DFT results

Task: estimate the r2SCAN meta-GGA result for Fe<sub>2</sub>Ni<sub>8</sub>Ge(31-1) surface in C2/m.
Answer: work function Φ 4.41 eV

Q: What does the study of adsorption in HSE06 (starting from r2SCAN's structures) give for the (103) face of NdCu2Ga2 in I4/mmm?
A: The adsorption energy E<sub>ads</sub> of S at the HSE06 level is -2.24 eV.

Task: estimate the r2SCAN+rVV10 result for MoPd<sub>3</sub> in R-3m.
Answer: elongation of the Wulff shape 1, equilibrium crystal shape (ECS) flatness 1.14, fraction of the Wulff shape covered by the predominant {hkl} family 27 %, average surface energy γ<sub>avg</sub> of the Wulff particle 2.123 J/m^2, nanoparticle formation energy (size 5 nm) 0.219 eV/atom and Wulff shape sphericity Ψ 0.94

Q: What does r2SCAN+rVV10 give for Rh<sub>3</sub>Se<sub>8</sub>(11-20) surface in R-3?
A: The specific surface energy is 0.98 J/m^2.

Task: estimate the r2SCANh result for alpha-Sr2VO4 in I4/mmm.
Answer: ΔE<sub>f</sub> -3.08 eV/atom

Task: estimate the r2SCAN meta-GGA result for the (0001) surface of Dy2AuZn16 in R3m.
Answer: adsorption energy of the undissociated CH<sub>4</sub> molecule with the r²SCAN meta-GGA -0.22 eV

Task: estimate the r2SCAN meta-GGA result for HfSbH in P-6m2.
Answer: ΔE<sub>f</sub> -0.60 eV/atom

Task: estimate the r2SCAN+rVV10, against HSE06's band edges result for lead at the selenium position (Pb<sub>Se</sub>) in Ag<sub>2</sub>HgGeSe<sub>2</sub>S<sub>2</sub> in C2.
Answer: defect donor level below the conduction band edge 0.75 eV, deepest defect level measured from the nearest band edge 0.33 eV, peak emission energy E<sub>em</sub> of the defect 0.34 eV and defect capture barrier E<sub>b</sub> (classical) 0.09 eV

Task: estimate the HSE06 hybrid DFT result for Cu<sub>2</sub>MgSiTeSe<sub>3</sub> in Pmn2<sub>1</sub>.
Answer: ΔE<sub>f</sub> -0.60 eV/atom

Task: estimate the HSE06 hybrid DFT result for BiCd<sub>2</sub>AlO<sub>6</sub> in P2<sub>1</sub>/c.
Answer: calculated minimum vertical gap between the valence and conduction bands 2.00 eV

Q: What does r2SCAN, against HSE06's band edges give for a native yttrium interstitial (Y<sub>i</sub>) in CaY<sub>2</sub>O<sub>4</sub> in Fd-3m?
A: The deepest defect level measured from the nearest band edge is 0.92 eV.

Q: What does HSE06+D3 give for AsTe<sub>7</sub>S<sub>16</sub> in R-3m?
A: The atomic volume is 22.8 Å³/atom.

Q: What does r2SCAN+rVV10 give for triclinic BiNbO<sub>4</sub>?
A: The mass per unit volume is 7.49 g cm⁻³, the energy relative to competing phases is -31 meV atom⁻¹ and the cohesive energy is 5.77 eV/atom.
Measurements on BiNbO4 (phase not stated) find a density of 7.297 g/cm³ (from XRD lattice parameters).

Q: What does r2SCAN+rVV10 give for gamma-TiAl(100) surface in P4/mmm?
A: The specific surface energy is 2.28 J/m^2.

Task: estimate the r2SCAN+rVV10 result for h-BN.
Answer: mass per unit volume 2.33 g cm⁻³, energy relative to competing phases -1229 meV atom⁻¹ and cohesive energy 6.96 eV/atom
When it is measured, the density is 2.26 g/cm³ (hexagonal, polycrystal, pyrolytic BN, zero porosity) and the cohesive energy is 6.6 eV per atom (hexagonal).

Task: estimate the r2SCAN meta-GGA result for Ca<sub>5</sub>Bi<sub>3</sub>O(11-22) surface in P6<sub>3</sub>/mcm.
Answer: work function Φ 3.63 eV

Task: estimate the r2SCAN meta-GGA result for Ti<sub>2</sub>InN MAX phase(10-10) surface.
Answer: adsorption energy of the undissociated H<sub>2</sub> molecule with the r²SCAN meta-GGA -0.26 eV

Q: What does HSE06 hybrid DFT give for Bi<sub>2</sub>GeTe<sub>4</sub> in R3m?
A: The calculated minimum vertical gap between the valence and conduction bands is 0.60 eV.
Experiment gives Bi2GeTe4 (alloy, R-3m) a band gap of 0.18 eV (10 K, photon-energy-dependent ARPES).

Task: estimate the HSE06 hybrid DFT result for As4Se3S3 in Pmc21.
Answer: calculated minimum vertical gap between the valence and conduction bands 1.39 eV

Task: estimate the r2SCAN+rVV10 result for La<sub>7</sub>TeI<sub>12</sub> in R-3.
Answer: atomic volume 40.9 Å³/atom

Q: What does r2SCAN+U, at the ground state's structure give for Ca2P2S6 in P21/c?
A: The estimated depth of the Ce³⁺ 5d level below the conduction band edge is 1.01 eV.

Task: estimate the r2SCANh result for Sn<sub>7</sub>WO<sub>16</sub> in C2.
Answer: mass per unit volume 7.48 g cm⁻³ and energy relative to competing phases 63 meV atom⁻¹

Task: estimate the optB86b-vdW result for TaOI<sub>2</sub> in C2/m.
Answer: mass per unit volume 6.95 g cm⁻³ and energy relative to competing phases -14 meV atom⁻¹

Task: estimate the r2SCAN meta-GGA result for CaIrSi<sub>3</sub> in I4mm.
Answer: net magnetization 0.00 μB per atom